CsCuZrSe3 (space group Cmcm), (001) surface by r2SCAN → γ<sub>surf</sub> 0.37 J m-2
weberite-type Ba<sub>2</sub>O<sub>7</sub>U<sub>2</sub> by r2SCAN → cell volume per atom 17.3 Å^3/atom
NaCr3O8 (space group C2/m), (001) surface by the study of adsorption in HSE06+D4 (starting from r²SCAN's structures) → OH adsorption energy (HSE06+D4) 2.49 eV
stannite CdCu<sub>2</sub>SiTe<sub>4</sub>, (001) face by the study of adsorption in HSE06 (starting from r²SCAN's structures) (remark: at this coverage) → HSE06 adsorption energy of H 1.04 eV
Sr3Zr2O7 (space group I4/mmm) by r2SCAN → shear modulus G 80 GPa, Young's modulus (Y) 202 GPa
ferroelectric LiNbO<sub>3</sub> (space group R3c) by DD-RSH-CAM with spin-orbit coupling → theoretical band gap E<sub>g</sub> 6.01 eV; vs experiment: band gap = 4.0 eV (approximate)
As<sub>2</sub>O<sub>8</sub>Sr<sub>3</sub> (space group R-3m), neutral O vacancy (VO), O-rich by r2SCAN → formation energy 2.93 eV
cobalt gallium germanide (Co<sub>4</sub>Ga<sub>3</sub>Ge) (space group P4/mmm), (110) face by the study of adsorption in BEEF-vdW (on RPBE's structures) → BEEF-vdW error estimate for E<sub>ads</sub>(H) 0.07 eV, BEEF-vdW uncertainty in the adsorption energy of CO 0.13 eV, σ<sub>BEEF</sub>-vdW(ΔE<sub>ads</sub>(H) − ΔE<sub>ads</sub>(CO)) 0.08 eV
magnesium rhodium silicide (Mg<sub>2</sub>Rh<sub>3</sub>Si) (space group P4<sub>1</sub>32) by r2SCAN → cell volume per atom 15.2 Å^3/atom
Zr-Zn-Al compound Zr<sub>2</sub>ZnAl<sub>3</sub> (space group R-3m) by r2SCAN → net spin moment 0.00 μB/atom
Mn-Co-Al compound Mn<sub>3</sub>Co<sub>4</sub>Al (space group I4/mmm), (116) face by r2SCAN → γ<sub>surf</sub> 2.42 J m-2
AuGe<sub>16</sub>O<sub>48</sub>Sn<sub>7</sub> (space group C2), (20-1) face by r2SCAN → γ<sub>surf</sub> 0.95 J m-2
Ca6Ag2Hg (space group Immm), (101) surface by r2SCAN → γ<sub>surf</sub> 0.56 J m-2
SrTeO4 (space group Pbcn) by HSE06 → theoretical lowest direct bandgap 4.43 eV, theoretical SOC-corrected band gap 4.41 eV
RbPbBr3 (space group Pnma) by r²SCAN+rVV10 → cell volume per atom 34.6 Å^3/atom
LaY2Te4 (space group Cmcm), (131) surface by r²SCAN+rVV10 → γ<sub>surf</sub> 0.64 J m-2
CaCoO3 (space group C2/m) by r2SCAN → cell volume per atom 10.7 Å^3/atom
zirconium titanium nitride (Zr<sub>2</sub>TiN<sub>3</sub>) (space group P-3m1), (10-13) face by r2SCAN → γ<sub>surf</sub> 1.89 J m-2
ScIr7 (space group Fm-3m) by r2SCAN → crystal density 19.86 g cm⁻³, energy above the convex hull of competing phases -60 meV per atom, energy of cohesion 7.13 eV atom⁻¹, electronic density of states at the Fermi level N(E<sub>F</sub>) 0.62 per eV per atom
S<sub>2</sub>TeZn<sub>3</sub> (space group Cc), Co interstitial (Co<sub>i</sub>) by the study of a defect (r²SCAN, against HSE06's band edges) → ΔE<sub>f</sub> of the defect at midgap under optimal growth conditions for its formation 2.03 eV, interstitial formation energy at mid-gap (elemental reference) 2.03 eV
scandium telluride (Sc<sub>5</sub>Te<sub>8</sub>) (space group C2/m) by r2SCAN → net spin moment 0.00 μB/atom
B<sub>2</sub>MgO<sub>4</sub> (space group P2<sub>1</sub>/c) by r2SCAN → crystal density 3.29 g cm⁻³, energy above the convex hull of competing phases 37 meV per atom, energy of cohesion 6.36 eV atom⁻¹
potarite (HgPd) by r2SCAN → cell volume per atom 17.5 Å^3/atom; vs experiment: volume = 16.95 Å³/atom (diffraction)
tetragonal NbO<sub>4</sub>Y (space group I4<sub>1</sub>/a), no spin by HSE06 → cell volume per atom 12.3 Å^3/atom; vs experiment: NbO4Y (C2/c): volume = 12.22 Å³/atom (diffraction)